1. GeSi5N8 [R-3m], C substituting for N (next to 4 Si), 6.25% C: PBE a-axis lattice constant 5.577 angstrom, unit-cell parameter c 13.86 angstrom, mean dopant-site bond length (CN = 4) 1.944 angstrom, relative change in mean atomic volume 1.063 %
2. ordered Al0.5In0.5Sb0.75As0.25 [Cmm2]: PBEsol transverse acoustic velocity v_T in polycrystalline form 2.272 km/s, θ_D from elastic constants 242.3 K
3. cubic argentous oxide [Pn-3m], (111) slab, 5.4 Å film: PBEsol specific surface energy 0.6 J/m2
4. ordered Mg3P1.5As0.5 [R-3m]: PBE (remark: doubtful: it includes the strain energy of another functional's geometry) formation energy from the elements -0.4 eV per atom
5. ZrGe2Si3N8 [Pm]: PW91 (remark: doubtful: it includes the strain energy of another functional's geometry) mixing energy relative to Ge3Si3N8 and Zr3Si3N8 in the Pm structure 24.87 meV/atom
6. ordered Ge0.25Si0.75 [P3m1], (11-20) slab, 11.7 Å film, hydrogen-capped: PBE0@PBE conduction band minimum below the vacuum level 2.9 eV
7. γ-germanium(IV) nitride: PBE a-axis lattice constant 8.314 angstrom, mass density 6.332 g/cc, mean nearest-neighbor separation 1.945 angstrom, average bond length from Ge to its 4 closest atoms 1.981 angstrom [experiment: a = 8.213 Å (powder, X-ray diffraction), density 6.57 g/cm³ (γ, spinel)]
8. ZrTiSi4 [F222]: PET-OMAD-S (machine-learned potential) formation energy from the elements -0.6 eV per atom
9. trimolybdenum heptaantimonide (Mo3Sb7) [Im-3m], Sn incorporated on the Sb sublattice (SnSb) (7-fold site), 1 in 28: LDA (remark: doubtful: it includes the strain energy of another functional's geometry) energy of substitution 0.5 eV
10. ordered Sn0.2Si0.8C [R3m]: LDA calculated largest gap near E_F 0.990 eV, calculated ε(lowest unoccupied) − ε(highest occupied) 0.990 eV
11. Ni6TlAlN2 [P4/mmm], Zn incorporated on the Ni sublattice (ZnNi) (12-fold site), 8.33% Zn: PBE electronic DOS in a window of about ±0.4 eV centered on the Fermi energy 0.561 states/eV per atom
12. 211 MAX phase Nb2AlC, (11-20) slab, 6.2 Å film: PBEsol specific surface energy 2.9 J/m2
13. alpha-germanium monoselenide [Pnma], 2D slab, 4 layers: rev-vdW-DF2 conduction band minimum below the vacuum level 3.9 eV [experiment: GeSe (Pnma): electron affinity 4.27 eV (ionisation energy less the band gap)]
14. Hf2ZrNi3Al3 [Amm2]: PET-OMat-S (machine-learned potential) formation energy from the elements -0.6 eV per atom
15. PtCuAl4 [R-3m]: LDA electronic DOS in a window of about ±0.4 eV centered on the Fermi energy 0.347 states/eV per atom
16. Mg3Sn, (0001)-cut slab, about 10 Å thick, with In for the outermost Mg: PBE vacuum work function 3.7 eV
17. ZrTiO4 [I-4m2]: MACE-MPA-0 (machine-learned potential) atomic volume 13 Å³ per atom
18. GaAlNAs [P3m1], P substituting for As, 1 in 9: LDA electronic DOS in a window of about ±0.4 eV centered on the Fermi energy 0.139 states/eV per atom
19. anti-rutile dititanium nitride: LDA electronic DOS in a window of about ±0.2 eV centered on the Fermi energy 0.493 states/eV per atom
20. Al4As2PSb [Cm]: LAK (remark: doubtful) m_e* 0.37 m_e
21. ZnPb [Pm-3m], (110) slab, 7.8 Å film: r2SCAN calculated VBM–CBM gap 0.0 eV
22. lutetium monotelluride (LuTe) [P63/mmc], (11-20) slab, 10.0 Å film: PBE electronic DOS in a window of about ±0.2 eV centered on the Fermi energy 0.630 states/eV per atom
23. ordered In0.5Ga0.5P0.5Sb0.5 [P3m1], neutral In-on-Sb antisite (InSb), 36-atom cell, from the pure elements: PBEsol (remark: doubtful: it includes the strain energy of another functional's geometry) E_form 0.7 eV
24. HfNbCN [R3m], (11-20) slab, 4.8 Å film: PBE specific surface energy 2.9 J/m2